Simulation summary

When a rutile-type CaBr<sub>2</sub>(001) slab (11.0 Å slab) is calculated with PBEsol+D3, the ionization energy is 6.3 eV.

When a 2D sheet of ordered Sn<sub>0.5</sub>Ge<sub>0.5</sub>Se<sub>2</sub> [No. 10] (1 monolayer) is calculated with revPBE+D3(BJ), the ionization energy is 5.8 eV.

We ran HSE06 on an AgCu<sub>3</sub>O<sub>2</sub>(0001) slab [No. 166] (12.3 Å slab) and found that its ionization energy is 6.2 eV.

We ran r2SCAN on a perovskite NaSbO<sub>3</sub>(100) slab (8.2 Å slab) and found that its ionization energy is 6.5 eV.

When GaVC₂(112̄0) [P6₃mc] (8.3 Å thick film) is calculated with PW91, the ionization energy is 4.5 eV.

When the (11-20) surface of InGaAs2 [P3m1] (4.2 Å film) is calculated with PBE, the ionization energy is 5.4 eV.

When the (001) surface of HfZrO4 [P21/c] (10.7 Å film) is calculated with PBE, the ionization energy is 6.5 eV.

When the (11-20) surface of Ga2AlAs3 [P3m1] (8.1 Å film) is calculated with PBE+D3(BJ), the ionization energy is 5.1 eV.

When a 2D sheet of HfZrP<sub>2</sub>Cl<sub>2</sub> [No. 6] (thickness of 2 layers) is calculated with HSE06@PBE (remark: doubtful), the ionization energy is 7.0 eV.

We ran HSEsol on the (0001) surface of α-quartz SiO2 [P3121] (10.9 Å film) and found that its ionization energy is 9.6 eV. In experiments on SiO2 (amorphous), the ionisation energy is 9.4 eV.

We ran revPBE on an Y<sub>2</sub>GaInN<sub>4</sub>(11-20) slab [No. 166] (8.4 Å slab) and found that its ionization energy is 3.4 eV.

We ran vdW-DF-cx on a B4 ZnO(10-10) slab (5.7 Å slab) and found that its ionization energy is 6.0 eV. Experiment gives it an ionisation energy of 7.82 eV ((10-10) face).

When a 2D sheet of CdI2-type HfS<sub>2</sub> (thickness of 3 layers) is calculated with LDA, the ionization energy is 6.5 eV.

We ran LDA on a 2D sheet of ordered GeS<sub>0.5</sub>Se<sub>0.5</sub> [No. 26] (thickness of 4 layers) (remark: doubtful) and found that its ionization energy is 4.5 eV. When GeS0.5Se0.5 (alloy, Pnma) is measured, the ionisation energy is 5.6 eV (XPS).

When a 2D sheet of orthorhombic Bi<sub>2</sub>Se<sub>3</sub> [No. 62] (1 monolayer) is calculated with r2SCAN+D4, the ionization energy is 5.8 eV.

We ran PBEsol on a monoclinic ZrO<sub>2</sub>(010) slab [No. 14] (7.8 Å slab) and found that its ionization energy is 3.7 eV.

We ran PBE+D3 on a Zn<sub>3</sub>S<sub>2</sub>Se(010) slab [No. 9] (11.4 Å slab) and found that its ionization energy is 5.9 eV.

We ran PBE on the (11-20) surface of InGa2SbAs2 [P3m1] (4.3 Å film) and found that its ionization energy is 5.1 eV.

When an InGaSbAs(11-20) slab [No. 156] (4.2 Å slab) is calculated with LDA, the ionization energy is 5.4 eV.

When an ordered Mg<sub>0.5</sub>Zn<sub>0.5</sub>O(001) slab [No. 141] (8.5 Å slab) is calculated with PBEsol, the ionization energy is 4.5 eV.

When a Ca<sub>2</sub>NH(11-20) slab [No. 164] (10.4 Å slab) is calculated with LDA, the ionization energy is 2.8 eV.

We ran RPBE on a TiSiO<sub>4</sub>(110) slab [No. 109] (4.4 Å slab) and found that its ionization energy is 7.9 eV.

When an InGa<sub>2</sub>As<sub>3</sub>(11-20) slab [No. 156] (8.3 Å slab) is calculated with PBE, the ionization energy is 5.0 eV.

We ran LDA+U on a sheet of GeCrTe3 [R-3] (2 layers) and found that its ionization energy is 5.2 eV.

We ran HSE06@PBE on a sheet of WSeTe [P-3m1] (3 layers) (remark: doubtful) and found that its ionization energy is 4.3 eV.

We ran PBEsol on an ordered InAs<sub>0.6</sub>Sb<sub>0.4</sub>(100) slab [No. 119] (4.4 Å slab) and found that its ionization energy is 4.7 eV.

When a Ba<sub>2</sub>PCl(11-20) slab [No. 166] (4.6 Å slab) is calculated with LDA, the ionization energy is 3.1 eV.

When a scheelite-type ZrGeO<sub>4</sub>(001) slab (5.3 Å slab) is calculated with PBE, the ionization energy is 7.2 eV.

We ran HSE06@PBE on a B1 PbSe(001) slab (9.3 Å slab) and found that its ionization energy is 4.8 eV.

When the (010) surface of CaMgC4 [Cm] (7.4 Å film) is calculated with HSE06@PBE, the ionization energy is 6.8 eV.

We ran PBE on a 2D sheet of GeSb<sub>2</sub>Se<sub>2</sub>Te<sub>2</sub> [No. 160] (1 monolayer) (remark: doubtful) and found that its ionization energy is 4.6 eV.

When a rock-salt ScN(110) slab [No. 225] (6.3 Å slab) is calculated with PBEsol, the ionization energy is 3.5 eV.